Calculated properties

Compound & Symmetry & System & Method & Cell volume per atom [Å^3/atom] & experiment \\
\hline
Li2SrP2 & I4/mmm & - & HSEsol & 18 & - \\
La2SiO2 & I4/mmm & no spin & DFT (r2SCAN) & 22 & - \\
pyrite-type palladium pernitride & - & - & DFT (r2SCAN) & 11 & - \\
magnesium metasilicate & Pbcn & - & DFT (r2SCAN) & 11 & volume = 11.19 Å³/atom (diffraction) \\
Ga$_2$Fe$_3$Mn$_3$ & P$\bar{4}$m2 & - & DFT (r2SCAN) & 13 & - \\
K2Ca3Si3O10 & P-1 & - & hybrid DFT (HSE06) & 14 & - \\
NiNa$_2$Se$_2$ & Cmc2$_1$ & - & DFT (r2SCAN) & 21 & - \\
TiCrPdO$_6$ & P4$_2$nm & - & DFT (r2SCAN) & 10 & - \\
Ti2AlB2 & Cmmm & - & DFT (r2SCAN) & 11 & - \\
6H-SrMnO3 & P63/mmc & - & DFT (r2SCAN) & 11 & - \\
scandium(III) sulfide & Fddd & - & DFT (r2SCAN) & 21 & - \\
V$_2$AlO$_4$ & Fd$\bar{3}$m & - & DFT (r2SCAN) & 10 & volume = 9.82 Å³/atom (diffraction) \\
In$_2$Co$_{21}$B$_6$ & Fm$\bar{3}$m & - & DFT (r2SCAN) & 10 & - \\
sodium hydrogen cyanamide & Pbcm & - & r²SCAN+rVV10 & 11 & volume = 11.86 Å³/atom (diffraction) \\
monoclinic Cu2GeS3 & Cc & - & r²SCANh & 18 & - \\
Gd$_3$SbO$_7$ & Cmcm & - & DFT (r2SCAN) & 14 & - \\